WC gives MnCo2 (Fd-3m, #227) a net moment of 2.19 μB/atom. DFT-PBEsol gives Cu2C (Pnnm) a lattice constant a of 4.126 Å, a lattice constant b of 4.684 Å, a lattice constant c of 3.268 Å, a density of 7.316 g/cm³ and a mean distance to the nearest neighbour of 1.952 Å. DFT-PBEsol gives ZrSi3C4 (P3m1) a hole mass (harmonic mean over directions) of 2.048 m_e. DFT-PBE gives Cs4BiVCl12 (R-3m, #166) a density of 3.260 g/cm³, a mean distance to the nearest neighbour of 2.753 Å, a lattice constant a of 7.617 Å, a lattice constant c of 37.01 Å and a mean distance from the V site to its 6 nearest neighbours of 2.303 Å. GLLB-SC gives BaSb2O6 (P-31m, #162) a calculated band gap of 5.70 eV. In experiments on unstrained TiO2 (P42/mnm), the volume is 10.40 Å³/atom (diffraction). GFN1-xTB (tight binding) gives TiO2(B) (C2/m) (-3% biaxial strain in the (001) plane) a volume of 10.2 Å³/atom. DFT-PBE gives RbKLa2Te4 (C2/m, #12) a lattice constant a of 17.00 Å, a lattice constant b of 4.738 Å, a lattice constant c of 8.205 Å, a density of 4.648 g/cm³, a mean distance to the nearest neighbour of 3.349 Å and a β of the conventional cell of 99.21 °. DFT-PBEsol predicts that TaSbO5 (I4mm) has a volume of 18.6 Å³/atom.